At the r2SCAN level, the Ge_Sb defect (5-fold site) in Sb₂Se₃ [Pnma] (site fraction 1/16) shows a calculated maximum bandgap in the neighbourhood of the Fermi energy of 0.858 eV and a calculated electronic gap between occupied and empty levels of 0.000 eV. Measurements on undoped Sb2Se3 (orthorhombic, Pnma) find a band gap of 1.2 eV. At the PBE0 level, the As_Sb defect in zinc-blende InSb [F4̄3m] (site fraction 1/16) shows a calculated maximum bandgap in the neighbourhood of the Fermi energy of 0.897 eV and a calculated electronic gap between occupied and empty levels of 0.897 eV. In experiments on undoped InSb (ZnS type, F-43m), the band gap is 0.17 eV (298 K). At the LDA level, InAlSb2 [P3m1] shows a calculated maximum bandgap in the neighbourhood of the Fermi energy of 0.277 eV and a calculated electronic gap between occupied and empty levels of 0.277 eV. According to rev-vdW-DF2, ordered GeS₀.₅Se₀.₅ [Pmn2₁] has a calculated maximum bandgap in the neighbourhood of the Fermi energy of 0.789 eV and a calculated electronic gap between occupied and empty levels of 0.789 eV. In experiments on GeS0.5Se0.5 (alloy, Pnma), the band gap is 1.28 eV (optical absorption). According to PBE0@PBE, ordered In₀.₇₅Ga₀.₂₅Se [P3m1] has a calculated maximum bandgap in the neighbourhood of the Fermi energy of 1.630 eV and a calculated electronic gap between occupied and empty levels of 1.630 eV. According to PBE0, the Bi_Pb defect in Rb₂PbCl₆ [Fm3̄m] (site fraction 1/4) has a calculated maximum bandgap in the neighbourhood of the Fermi energy of 2.987 eV, a calculated electronic gap between occupied and empty levels of 1.399 eV, a total magnetization of the cell of 1 Bohr magnetons and a maximum spin magnetic moment on a single atom of 0.143 Bohr magnetons. According to PBE, the Sn_Sb defect (site 2 of 2) in Sb₂FeGaO₆ [R3] (site fraction 1/6) has a calculated maximum bandgap in the neighbourhood of the Fermi energy of 0.294 eV. According to HSE06@PBE, ordered AlP₀.₅As₀.₅ [Cm] ((112̄0) biaxial strain ε = -3.6% (a {110} plane of the underlying cubic structure)) has a calculated maximum bandgap in the neighbourhood of the Fermi energy of 1.442 eV and a calculated electronic gap between occupied and empty levels of 1.442 eV. According to PBE, Al substituting for Zn in Hg2ZnSe3 [C2] (25% Al) has a calculated maximum bandgap in the neighbourhood of the Fermi energy of 0.284 eV and a calculated electronic gap between occupied and empty levels of 0.000 eV. At the r²SCAN+D3(BJ) level, the Se_Bi⁰ defect (next to 3 Bi and 3 Se) in laitakarite (Bi₄Se₃) [R3̄m] (28-atom simulation cell) shows a calculated maximum bandgap in the neighbourhood of the Fermi energy of 0.236 eV and a calculated electronic gap between occupied and empty levels of 0.000 eV. At the LDA level, K₃TaSb₂O₉ [P3̄m1] shows a calculated maximum bandgap in the neighbourhood of the Fermi energy of 1.427 eV and a calculated electronic gap between occupied and empty levels of 1.427 eV. According to HSE06, the Te_I defect (site 3 of 6) in CuI [P3m1] (dopant: Te, 5.56%) has a calculated maximum bandgap in the neighbourhood of the Fermi energy of 2.409 eV and a calculated electronic gap between occupied and empty levels of 0.000 eV. In experiments on undoped CuI (F-43m), the band gap is 3.12 eV. According to B3LYP+D3(BJ)-ATM, the N_O defect (next to 2 Si and 1 Zn) in ZnSiO₃ [C2/m] (site fraction 1/18) (remark: doubtful) has a calculated maximum bandgap in the neighbourhood of the Fermi energy of 3.398 eV. At the PBE0@PBE level, the V_O⁰ defect in stishovite (SiO₂) [P4₂/mnm] (24-atom simulation cell) shows a calculated maximum bandgap in the neighbourhood of the Fermi energy of 5.657 eV and a calculated electronic gap between occupied and empty levels of 5.657 eV. In the lab, undoped SiO2 (P42/mnm) shows an optical gap of 8.75 eV (single crystal, 290 K, optical absorption threshold). According to HSE06@PBE, ordered InP₀.₅As₀.₅ [P3m1] has a calculated maximum bandgap in the neighbourhood of the Fermi energy of 0.876 eV and a calculated electronic gap between occupied and empty levels of 0.876 eV. At the r²SCAN+D3(BJ) level, the V_Zn⁰ defect (site 1 of 2) in ordered ZnSi₀.₅Ge₀.₅As₂ [I4̄] (40-atom simulation cell) shows a calculated maximum bandgap in the neighbourhood of the Fermi energy of 1.031 eV and a calculated electronic gap between occupied and empty levels of 0.000 eV. According to r²SCAN+D3(BJ), the V_Mg⁰ defect (site 1 of 2) in MgZn₂Te₃ [Cm] (36-atom simulation cell) has a calculated maximum bandgap in the neighbourhood of the Fermi energy of 1.754 eV and a calculated electronic gap between occupied and empty levels of 0.000 eV. At the HSE06@PBE level, the V_O⁰ defect (site 1 of 2) in ordered Hf₀.₅Zr₀.₅GeO₄ [I4̄] (24-atom simulation cell) shows a calculated maximum bandgap in the neighbourhood of the Fermi energy of 4.080 eV and a calculated electronic gap between occupied and empty levels of 4.080 eV. According to PBE, the F_O defect (site 4 of 10) in LaYGeO₅ [Pc] (site fraction 1/20) has a calculated maximum bandgap in the neighbourhood of the Fermi energy of 1.712 eV and a calculated electronic gap between occupied and empty levels of 0.596 eV. According to r2SCAN, the I_Se defect in CdBeSeTe [P3m1] (site fraction 1/9) has a calculated maximum bandgap in the neighbourhood of the Fermi energy of 1.613 eV and a calculated electronic gap between occupied and empty levels of 0.000 eV. According to r2SCAN, the Al_Zn defect (site 2 of 2) in ordered Sr₀.₅Ca₀.₅Zn₂P₂ [P1̄] (site fraction 1/12) has a calculated maximum bandgap in the neighbourhood of the Fermi energy of 0.968 eV and a calculated electronic gap between occupied and empty levels of 0.000 eV. At the HSE06@PBE level, the Al_Ga⁰ defect in ordered Ga₀.₈Al₀.₂As [I4̄] (30-atom simulation cell) shows a calculated maximum bandgap in the neighbourhood of the Fermi energy of 1.539 eV and a calculated electronic gap between occupied and empty levels of 1.539 eV. Experiment gives Ga0.8Al0.2As (alloy, F-43m) a band gap of 1.7 eV (film, host layers of quantum well solar cell). At the PBE0 level, the O_F defect in rutile NiF₂ (biaxial ε∥ = -0.8% on (001), doping level 1/16) (remark: doubtful) shows a calculated maximum bandgap in the neighbourhood of the Fermi energy of 3.296 eV. Experiment gives undoped NiF2 (P42/mnm) a band gap of 9.0 eV. According to r2SCAN, a neutral Si-on-Ge antisite (site 2 of 2) in SnGeSiN4 [Pm] (28-atom cell) has a calculated maximum bandgap in the neighbourhood of the Fermi energy of 2.227 eV and a calculated electronic gap between occupied and empty levels of 2.227 eV.